Simulation summary

| crystal | space group | case | observed | method | remark | computed VBM–CBM gap [eV] |
|---|---|---|---|---|---|---|
| Ag2SiS3 | P21/c, monoclinic | - | - | G0W0 with spin-orbit coupling | - | 2.61 |
| ZnIn2SnO6 | R3, rhombohedral | - | - | DD-r2SCANH with spin-orbit coupling | - | 3.96 |
| BaHgSe2 | Pmc21, orthorhombic | - | band gap = 1.56 eV (optical diffuse reflectance spectroscopy) | r2SCAN | - | 1.19 |
| Zn2GaPN4 | I-4, tetragonal | - | - | HSE06 | - | 3.86 |
| Ca2GeO4 | Pnma, orthorhombic | start: r²SCAN | - | GW (G₀W₀@r2SCAN) | - | 6.49 |
| ordered Ge0.5Si0.5O2 | P3121, trigonal | - | - | an optimally tuned hybrid with spin-orbit coupling | - | 8.50 |
| Rb2Zn5Sb4 | Cmcm, orthorhombic | - | - | HSE06 | - | 0.14 |
| CsNaTe | P4/nmm | - | - | HSE06 | - | 2.81 |
| Ba2TmCl7 | P21/c, monoclinic | - | - | HSE06 | 4f levels left out | 6.36 |
| HgZn2S3 | Imm2, orthorhombic | - | - | HSE06 | - | 2.07 |
| CaSc2O4 | Pnma, orthorhombic | - | - | DD-r2SCANH | - | 6.24 |
| NaGaGeSe4 | I-4, tetragonal | - | - | HSE06 | - | 2.97 |
| Ba3SnO4 | Pmn21, orthorhombic | - | - | HSE06 | - | 2.89 |
| SrMg2N2 | P-3m1, trigonal | - | - | an optimally tuned hybrid with spin-orbit coupling | - | 3.18 |
| In31SbSe32S16 | Cm | - | - | HSEsol | - | 1.96 |
| Sr2MnMoO6 | P21/c | - | - | HSE06 | - | 1.88 |
| Mg2CdTe3 | Cc, monoclinic | - | - | QSGW | - | 3.68 |
| Ba3CaNb2O9 | P-3m1 | - | - | DD-RSH-CAM with spin-orbit coupling | - | 5.44 |
| PtGeS | Pca21, orthorhombic | - | - | G0W0 with spin-orbit coupling | - | 1.43 |
| 2H-MoSe2 | P63/mmc, hexagonal | - | band gap = 1.09 eV (indirect, bulk) | HSE06 | - | 1.39 |
| Co3Sn7 | Im-3m, cubic | - | - | r2SCAN | - | 0.00 |
| rock-salt ZrP | - | spin-paired calculation | - | r2SCAN | - | 0.00 |
| ordered Mg0.2Zn0.8Se | I-4, tetragonal | - | - | HSE06 | - | 2.71 |
| Tl4PbTe3 | I4/mcm, tetragonal | - | band gap = 0.19 eV (tetragonal, single crystal, ellipsometry / UV-vis diffuse reflectance) | r2SCAN+rVV10 | - | 0.38 |